{"compound": "ordered Fe2As0.5P0.5", "space_group": "P4mm, #99", "method": "SevenNet-0 (machine-learned potential)", "atomic volume [A^3/atom]": 12.0}
{"compound": "Ba2O9SrTi3", "space_group": "Cmmm, #65", "system": "biaxial ε_∥ = -3%, (001) plane", "method": "rigid-ion Morse (force field)", "atomic volume [A^3/atom]": 12.3}
{"compound": "ordered PbSe0.2Te0.8", "space_group": "R-3m, #166", "system": "uniaxial strain ∥ [11-20]: -4.5%", "method": "MACE-MPA-0 (machine-learned potential)", "atomic volume [A^3/atom]": 33.7}
{"compound": "In2Ga3AlN6", "space_group": "P3m1", "method": "PBE+D3(BJ)", "atomic volume [A^3/atom]": 12.8}
{"compound": "O2Ti", "space_group": "P3_121, #152", "method": "Buckingham (force field)", "atomic volume [A^3/atom]": 21.4, "experiment": "O2Ti (P42/mnm): volume 10.41 Å³/atom (diffraction)"}
{"compound": "ordered Cd0.25Hg0.75Te", "space_group": "P-4m2, #115", "method": "PET-OMat-S (machine-learned potential)", "atomic volume [A^3/atom]": 36.9}
{"compound": "CNNbTi", "space_group": "P4/mmm, #123", "method": "PET-MAD-S 1.6 (machine-learned potential)", "atomic volume [A^3/atom]": 10.5}
{"compound": "ordered In0.75Ga0.25N", "space_group": "Pmmm, #47", "system": "external pressure of 3 GPa", "method": "PBE+D3(BJ)", "atomic volume [A^3/atom]": 14.2}
{"compound": "AsIMo", "space_group": "Pnma, #62", "system": "external pressure of 2 GPa", "method": "DFT (LDA)", "atomic volume [A^3/atom]": 21.3}
{"compound": "PdIr", "space_group": "R-3m", "system": "-2.4% biaxial strain in the (0001) plane", "method": "DFT-r2SCAN", "atomic volume [A^3/atom]": 14.1}
{"compound": "TiMoSe4", "space_group": "P-6m2", "method": "PBE+D3(BJ)", "atomic volume [A^3/atom]": 20.3}
{"compound": "LuO4Ta", "space_group": "P2_1/c, #14", "method": "SevenNet-0 (machine-learned potential)", "atomic volume [A^3/atom]": 12.5, "experiment": "LuO4Ta (P2/c): volume 11.92 Å³/atom (diffraction)"}
{"compound": "MgCd5Te6", "space_group": "P3m1", "method": "DFT-PBEsol", "atomic volume [A^3/atom]": 34.1}
{"compound": "TlPO3", "space_group": "P-421c", "system": "-1% uniaxial strain along [001]", "method": "DFT-PBEsol", "atomic volume [A^3/atom]": 15.8}
{"compound": "AlGaInP3", "space_group": "P3m1, #156", "system": "uniaxial strain ∥ [1-100]: -1.5%", "method": "GFN1-xTB (tight binding)", "atomic volume [A^3/atom]": 23.0}
{"compound": "Al2AsGa2Sb3", "space_group": "R3m, #160", "system": "biaxial ε_∥ = -0.5%, (0001) plane", "method": "DFT-PBEsol", "atomic volume [A^3/atom]": 27.3}
{"compound": "anatase HfO2", "method": "DFT-PBE", "atomic volume [A^3/atom]": 14.0, "experiment": "HfO2 (P21/c): volume 11.53 Å³/atom (diffraction)"}
{"compound": "PtSi2Zr", "space_group": "Pmn2_1, #31", "method": "PET-OMat-S (machine-learned potential)", "atomic volume [A^3/atom]": 15.9}
{"compound": "NbReSi4", "space_group": "C2/m, #12", "system": "biaxial ε_∥ = +0.8%, (001) plane", "method": "DFT-PBE", "atomic volume [A^3/atom]": 14.0}
{"compound": "CdMnO6Sn2", "space_group": "R3, #146", "method": "DFT-PBE", "atomic volume [A^3/atom]": 13.0}
{"compound": "Pb2SbNbO6", "space_group": "Amm2", "method": "DFT-PBEsol", "atomic volume [A^3/atom]": 15.5}
{"compound": "ZrO2", "space_group": "Pbca", "method": "DFT-PBEsol", "atomic volume [A^3/atom]": 13.2, "experiment": "ZrO2 (P21/c): volume 11.70 Å³/atom (diffraction)"}
{"compound": "Pb4S3Se", "space_group": "R-3m", "method": "MACE-MPA-0 (machine-learned potential)", "atomic volume [A^3/atom]": 28.0}
{"compound": "HfS2Se6Zr3", "space_group": "Pm, #6", "system": "uniaxial strain ∥ [010]: -1.5%", "method": "SevenNet-0+D3(BJ) (machine-learned potential)", "atomic volume [A^3/atom]": 23.4}